With PBEsol, we obtain for SbSc5 in Cmmm, no. 65 a volume of 22 Å³ per atom. With PBEsol, we obtain for Cs3KAg2P2 in Pm a volume of 32 Å³ per atom. Calculations on Ag2As6PbSn3 in P1, no. 1 with PBEsol yield a volume of 28 Å³ per atom. With HSE06, we obtain for gallium niobate in Cmmm, no. 65 a volume of 11 Å³ per atom. Measurements on GaNbO4 (C2) find a volume of 12.59 Å³/atom (diffraction). With Stillinger-Weber (force field), we obtain for Hg8SeTe7 in Pmm2, no. 25 a volume of 33 Å³ per atom. With SevenNet-0 (machine-learned potential), we obtain for MnO4Ti in P21/c, no. 14 a volume of 10 Å³ per atom. With HSE06, we obtain for Cu2H4KRb in F-43m, no. 216 a volume of 15 Å³ per atom. With MACE-MPA-0 (machine-learned potential), we obtain for CrN5Nb2Ti2 in R3m, no. 160 a volume of 10 Å³ per atom. With PET-OMat-S (machine-learned potential), we obtain for Hf6CoSe2 in P-62m a volume of 19 Å³ per atom. With HSE06, we obtain for Cs2F6NNa in Fm-3m, no. 225 a volume of 16 Å³ per atom. With HSE06+D3(BJ), we obtain for PtSe6Ti2 in C2/m, no. 12 (P = 3 GPa) a volume of 20 Å³ per atom. Calculations on Br3Te in Cm, no. 8 with HSE06+D3 yield a volume of 37 Å³ per atom. Calculations on Ge4Sn2S3Se3 in Cm with PBEsol yield a volume of 22 Å³ per atom. Calculations on Sb4SiTe7 in P-3m1, no. 164 with rev-vdW-DF2 yield a volume of 31 Å³ per atom. Calculations on Cu5NiRu4 in P3m1, no. 156 with r2SCAN yield a volume of 12 Å³ per atom. Calculations on Fe7Ni in Pmmm (-2.25% biaxial strain in the (001) plane) with HSE06 yield a volume of 12 Å³ per atom. With HSE06, we obtain for neptunium monophosphide in P63/mmc, no. 194 (remark: doubtful: it relaxed to a cell whose proportions differ from the given one's by over 8%) a volume of 25 Å³ per atom. With MACE-MPA-0 (machine-learned potential), we obtain for AsPd5Pt in P4/mmm, no. 123 (+1.5% isotropic strain within the (001) plane) a volume of 16 Å³ per atom. Calculations on 4H-germanium (uniaxial strain ∥ [0001]: +3%) with PBEsol yield a volume of 23 Å³ per atom. When unstrained Ge (Fd-3m) is measured, the volume is 22.63 Å³/atom (diffraction). Calculations on half-Heusler RhSbTh with r2SCAN yield a volume of 25 Å³ per atom. Calculations on Al4CCl6O in R3m, no. 160 with HSE06+D3(BJ) yield a volume of 26 Å³ per atom. Calculations on carbon dioxide in Pbcn, no. 60 with rVV10 (remark: doubtful: two programs disagree under rVV10) yield a volume of 14 Å³ per atom. When CO2 (Pa-3) is measured, the volume is 14.82 Å³/atom (150 K, diffraction). Calculations on HgIn3Sr in I4mm, no. 107 with r²SCAN+D3(BJ)+SOC yield a volume of 27 Å³ per atom. Calculations on C14H12F12I2N2 in P-1, no. 2 (P = 2 GPa) with rVV10 yield a volume of 10 Å³ per atom. In experiments on C14H12F12I2N2 (P-1) at ambient pressure, the volume is 12.08 Å³/atom (90 K, diffraction). With r2SCAN, we obtain for BaPdS2 in Cmcm (-3% biaxial strain in the (001) plane) a volume of 25 Å³ per atom. With r²SCAN+D3(BJ)-ATM, we obtain for Cu2Sn2Y in P4/nmm, no. 129 (-2% isotropic strain within the (001) plane) a volume of 20 Å³ per atom. With r2SCAN, we obtain for BaHgKSb in P42/mmc, no. 131 a volume of 36 Å³ per atom. With r²SCAN+D3(BJ), we obtain for monoclinic tantalum ditelluride in C2/m, no. 12 (-3% isotropic strain within the (100) plane) a volume of 26 Å³ per atom. In experiments on unstrained TaTe2 (C2/m), the volume is 26.32 Å³/atom (diffraction). Calculations on HfMo8 in I4/mmm, no. 139 with SG4 yield a volume of 16 Å³ per atom. Calculations on InGaAl3O8 in Cm with r2SCAN yield a volume of 10 Å³ per atom. Calculations on Sc6SnGeS4 in C2/m with r2SCAN yield a volume of 19 Å³ per atom. With PBEsol, we obtain for B4Mo3V in P-1, no. 2 a volume of 10 Å³ per atom.